Simulation summary

Calculations on Mn1 Rh2 Sb1 (#139) with r²SCAN yield a density of 10.38 g/cm³, a cohesive energy of 4.66 eV/atom and a states at Fermi level of 0.32 per eV per atom.
Calculations on La1 Lu1 O3 (#62) with HSE yield a calculated band gap of 6.4 eV. In experiments on it, the optical gap is 5.6 eV (at an unstated temperature, on a single crystal).
Calculations on LiNbB4 (P6/mmm) with r²SCAN yield a formation energy of -0.5 eV per atom.
Calculations on Ce1 Cu1 F6 (#12) with r²SCAN+rVV10 yield a calculated band gap of 0.8 eV.
Calculations on Tl2CuTaSe4 (Fddd) with r²SCAN+rVV10 yield a density of 7.20 g/cm³, an energy above competing phases of 15 meV/atom and a cohesive energy of 4.12 eV/atom.
With r²SCAN+rVV10, we obtain for B2 Be3 Si1 (#122) a volume of 9 Å³ per atom.
With r²SCAN, we obtain for Ge1 Li2 Ni1 (#216) a density of 5.00 g/cm³, an energy above competing phases of 23 meV/atom, a cohesive energy of 3.27 eV/atom and a states at Fermi level of 0.41 per eV per atom.
Calculations on O4 S1 Sr1 (#63) with r²SCAN+rVV10 yield a volume of 14 Å³ per atom. Measurements on O4 S1 Sr1 (Pnma) find a volume of 12.83 Å³/atom (diffraction).
With GLLB-SC, we obtain for AgBiTe2 (P212121) a calculated excess of the least direct gap over the band gap in GLLB-SC of 0.00 eV.
Calculations on B2 F2 K1 Li1 O3 (#155) with HSE yield a volume of 11 Å³ per atom.
Calculations on Ca2(BH4)3Cl (C2221) with DD-r²SCANH yield an excess of the least direct gap over the band gap by DD-r2SCANH of 0.00 eV.
Calculations on Ca1 Cr1 O6 Sr1 Tc1 (#4) with r²SCAN yield a formation energy of -2.6 eV per atom.
With GGA-PBE, we obtain for N1 O1 Ti2 (#123) a shear modulus of 132 GPa and a Young's modulus of 336 GPa.
With r²SCAN, we obtain for Zr2Pt (Fd-3m) a formation energy of -0.8 eV per atom.
With HSE, we obtain for LiSiON (Iba2) a calculated least direct gap of 7.20 eV.
Calculations on Au3 Ce3 Sb4 (#220) with r²SCAN+rVV10 yield a largest atomic moment of 1.01 μB.
With r²SCAN+U+rVV10, we obtain for Cl3 Fe1 (#58) a density of 3.14 g/cm³. In the lab, Cl3 Fe1 (R-3) shows a density of 2.898 g/cm³ (298 K).
Calculations on TlMn2OF5 (I222) with r²SCAN+U yield a magnetic moment of 0.0 μB per atom.
Calculations on K3U4O13 (I4/mmm) with the learned potential PET-OMATPES, at its own relaxed structure and not DFT's yield a volume in a learned potential, at its own relaxed structure of 15.01 Å³ per atom, a formation energy in a learned potential, at its own relaxed structures of -3.072 eV per atom and an energy above rivals in a learned potential, at its own relaxed structures of 111 meV per atom.
Calculations on Cu1 Li5 O4 (#12) with r²SCAN yield a density of 2.82 g/cm³, an energy above competing phases of 61 meV/atom and a cohesive energy of 3.99 eV/atom.
Calculations on Br1 Cl1 Cs6 Te2 (#164) with r²SCAN+rVV10 yield a calculated band gap of 2.6 eV.
With HSE06, on the structure from r²SCAN+rVV10, of the electrons alone, at long wavelengths, we obtain for B2 Hg1 S4 (#82) a refractive index in HSE06 of 2.568 and a birefringence in HSE06 of 0.143.
Calculations on beta-LiPb (#221) with GGA-PBE yield a magnetic moment of 0.0 μB per atom.
With r²SCAN+rVV10, we obtain for Cu1 F4 Tl2 (#139) a density of 7.92 g/cm³, an energy above competing phases of 3 meV/atom and a cohesive energy of 3.68 eV/atom.
Calculations on Ag2GeS3 (Cmc21) with r²SCAN yield a density of 4.76 g/cm³, an energy above competing phases of -4 meV/atom and a cohesive energy of 3.38 eV/atom. In experiments on it, the density is 4.82 g/cm³ (orthorhombic, experimental).
With r²SCAN, we obtain for Co1 Mn2 Si3 Y3 (#129) a density of 5.14 g/cm³, a cohesive energy of 4.85 eV/atom and a states at Fermi level of 0.45 per eV per atom.
With r²SCAN, we obtain for Ca1 Cu2 S2 (#164) an electronic permittivity by r2SCAN of 7.44.
Calculations on Cs2PbI2Cl2 (I4/mmm) with DD-RSH-CAM with spin-orbit coupling yield a calculated excess of the least direct gap over the band gap by DD-RSH-CAM of 0.00 eV.
With r²SCAN, we obtain for C2 La1 O6 Rb1 (#166) a volume of 16 Å³ per atom.
Calculations on Gd1 Hg1 (#221) with r²SCAN yield a magnetic moment of 3.9 μB per atom.
With r²SCAN+U, we obtain for Fe2 O4 Y1 (#10) a calculated least direct gap of 1.03 eV.
With GGA-PBE, we obtain for Al1 C6 W5 (#166) a formation energy of 0.0 eV per atom.